Experimentally, GaAs (F-43m) has a bulk modulus of 74.8 GPa. With LDA, we obtain for zinc-blende GaAs [F-43m] a compression modulus of 75 GPa.
Calculations on monoclinic YSc3In2N6 [C2/m] with PBEsol yield a compression modulus of 190 GPa.
With MACE-MPA-0 (machine-learned potential), we obtain for cubic MgZnGa4O8 [F-43m] a compression modulus of 164 GPa.
Calculations on orthorhombic YPb2VO6 [Amm2] with PBEsol yield a compression modulus of 68 GPa.
With PBE, we obtain for rhombohedral Bi2AlGaO6 [R3] a compression modulus of 110 GPa.
Measurements on CdGeAs2 (I-42d) find a bulk modulus of 69.7 GPa. Calculations on chalcopyrite CdGeAs2 [I-42d] with PBEsol yield a compression modulus of 61 GPa.
With r2SCAN+D3(BJ), we obtain for orthorhombic BaSrHfTiO6 [Pmm2] a compression modulus of 160 GPa.
With Stillinger-Weber (force field), we obtain for monoclinic CdHg2ZnS4 [Cm] a compression modulus of 67 GPa.
Calculations on monoclinic In2Ga3As5 [C2] with PBEsol yield a compression modulus of 57 GPa.
With PET-OMat-S (machine-learned potential), we obtain for rhombohedral K3ZnHg2Sb3 [R32] a compression modulus of 21 GPa.
With PET-MAD-S 1.6 (machine-learned potential), we obtain for monoclinic In2Ga2AsN3 [Pm] a compression modulus of 119 GPa.
With PBEsol, we obtain for orthorhombic Zn2SeTe [Pmn2_1] a compression modulus of 56 GPa.
Calculations on half-Heusler LiCdAs with PET-OMAD-S (machine-learned potential) yield a compression modulus of 48 GPa.
Calculations on trigonal Zn2AsI [P3m1] with PET-MAD-S 1.6 (machine-learned potential) yield a compression modulus of 30 GPa.
With PET-OMat-S (machine-learned potential), we obtain for Nb2WMo3 [Cmm2] a compression modulus of 226 GPa.
Calculations on trigonal In3Ga5N8 [P3m1] with PET-OMat-S (machine-learned potential) yield a compression modulus of 143 GPa.
With PET-MAD-S 1.6 (machine-learned potential), we obtain for orthorhombic ScZr3Si4 [Imm2] a compression modulus of 122 GPa.
Calculations on cubic Cu3Ir [Pm-3m] with PET-OMat-S (machine-learned potential) yield a compression modulus of 181 GPa.
With PBEsol, we obtain for cubic In4Sb3As [P-43m] a compression modulus of 45 GPa.
Calculations on ScGa2Al3N6 [C2/m] with PBE yield a compression modulus of 224 GPa.
Calculations on monoclinic Al2In2P2AsSb [Pm] with PET-OMat-S+D3(BJ) (machine-learned potential) yield a compression modulus of 62 GPa.
With SevenNet-l3i5 (machine-learned potential), we obtain for monoclinic SnGe2SiO8 [P2] a compression modulus of 217 GPa.
Calculations on rhombohedral Al4NiAg3 [R-3m] with EAM (force field) (remark: doubtful: it relaxed to a cell whose proportions differ from the given one's by over 8%) yield a compression modulus of 122 GPa.
With PBE+D3, we obtain for InGaSeTe [R3m] a compression modulus of 25 GPa.
With PET-OMat-S (machine-learned potential), we obtain for cubic Ga4Sb3As [P-43m] a compression modulus of 47 GPa.
With PBEsol, we obtain for monoclinic Zn2SnSiN4 [Pc] a compression modulus of 174 GPa.
Calculations on orthorhombic Hf2Ti7 [Amm2] with PET-OMat-S (machine-learned potential) yield a compression modulus of 100 GPa.
Calculations on Pd3PtGe2Si2 [Cm] with MACE-MPA-0 (machine-learned potential) yield a compression modulus of 135 GPa.
With PBEsol, we obtain for orthorhombic SnSiO4 [Cmmm] a compression modulus of 241 GPa.
Calculations on cubic ZnCdRh4O8 [F-43m] with PBEsol yield a compression modulus of 189 GPa.
With PBEsol, we obtain for CoNi3Al4 [Im-3m] a compression modulus of 175 GPa.
With PBEsol, we obtain for cubic Sn3PbSe4 [Pm-3m] a compression modulus of 57 GPa.